Computed values

When Pt2PdNiSi4 [No. 6] is calculated with GGA-PBEsol, the density of states within about 0.2 eV of the Fermi level is 0.261 states/eV per atom.

When WSiC2 [No. 156] is calculated with r²SCAN, the density of states within about 0.2 eV of the Fermi level is 0.371 states/eV per atom.

Experimentally, Ti (P63/mmc) has a plasma energy of 2.52 eV (Drude fit by eye to infrared optical constants). We ran GGA-PBEsol on alpha-Ti [P63/mmc] and found that its density of states within about 0.2 eV of the Fermi level is 1.067 states/eV per atom, its mean Fermi velocity is 2.748 10⁵ m/s, its Drude plasma energy (mean over directions) is 3.931 eV, its Drude plasma energy (in the basal plane) is 3.903 eV, its Drude plasma energy (along c) is 3.985 eV and its resistivity times mean free path, ρλ (mean over directions) is 11.40 10⁻¹⁶ Ω m².

We ran PBE+D4 on GaAlNSb [No. 160] (at 8 GPa) (remark: doubtful: the k-mesh, or the interpolation on it, may be too coarse) and found that its density of states within about 0.2 eV of the Fermi level is 0.251 states/eV per atom and its mean Fermi velocity is 8.714 10⁵ m/s.

When Hf4TiC2N3 [No. 160] is calculated with GGA-PBE, the density of states within about 0.2 eV of the Fermi level is 0.256 states/eV per atom.

When HfNbCN [No. 123] is calculated with WC, the density of states within about 0.2 eV of the Fermi level is 0.361 states/eV per atom and the mean Fermi velocity is 7.782 10⁵ m/s.

We ran PW91 on Au2PdSn [No. 12] (at 0.5 GPa) and found that its density of states within about 0.2 eV of the Fermi level is 0.413 states/eV per atom and its mean Fermi velocity is 8.474 10⁵ m/s.

We ran AM05 on PbHgSeTe [No. 160] (remark: doubtful) and found that its density of states within about 0.2 eV of the Fermi level is 0.172 states/eV per atom.

When SrPb [No. 63] is calculated with r²SCAN, the density of states within about 0.2 eV of the Fermi level is 0.359 states/eV per atom and the mean Fermi velocity is 5.146 10⁵ m/s.

We ran GGA-PBEsol on PtHg2 [No. 123] (+3% [110] uniaxial strain) and found that its density of states within about 0.2 eV of the Fermi level is 0.331 states/eV per atom, its energy relative to the unstrained cell is 1.783 meV/atom and its uniaxial stress, positive in tension is 0.893 GPa.

When CsTiF3 [No. 221] is calculated with DFT-LDA, the density of states within about 0.2 eV of the Fermi level is 0.627 states/eV per atom, the spin polarisation near the Fermi level is 99.98 % and the largest spin moment on one atom is 1.440 μB.

We ran PBE+D3(BJ) on As2SeTe2 [No. 12] (at the lattice parameters of Sb2SeTe2) (remark: doubtful) and found that its density of states within about 0.2 eV of the Fermi level is 0.121 states/eV per atom.

We ran GGA-PBEsol on RePdAs [No. 189] and found that its density of states within about 0.2 eV of the Fermi level is 0.789 states/eV per atom.

When Ag2CuSn [Pmm2] (-0.5% uniaxial strain along [001]) is calculated with GGA-PBE, the density of states within about 0.2 eV of the Fermi level is 0.269 states/eV per atom.

When a two-dimensional structure of Fe2PCl (+1% uniaxial strain along the shortest lattice vector) is calculated with GGA-PBEsol (remark: doubtful: the cells may differ in a second way, such as a distortion that only some of them made, so their differences needn't come from the stated change), the density of states within about 0.2 eV of the Fermi level is 0.673 states/eV per atom, the spin polarisation near the Fermi level is -3.42 %, the largest spin moment on one atom is 2.156 μB, the energy relative to the unstrained cell is -2.564 meV/atom and the uniaxial stress, positive in tension is -1.528 N/m.

When TiMoSe2Te2 [No. 187] (biaxially strained by +1.6% in the (0001) plane, cell otherwise fixed) is calculated with DFT-LDA, the density of states within about 0.2 eV of the Fermi level is 0.436 states/eV per atom.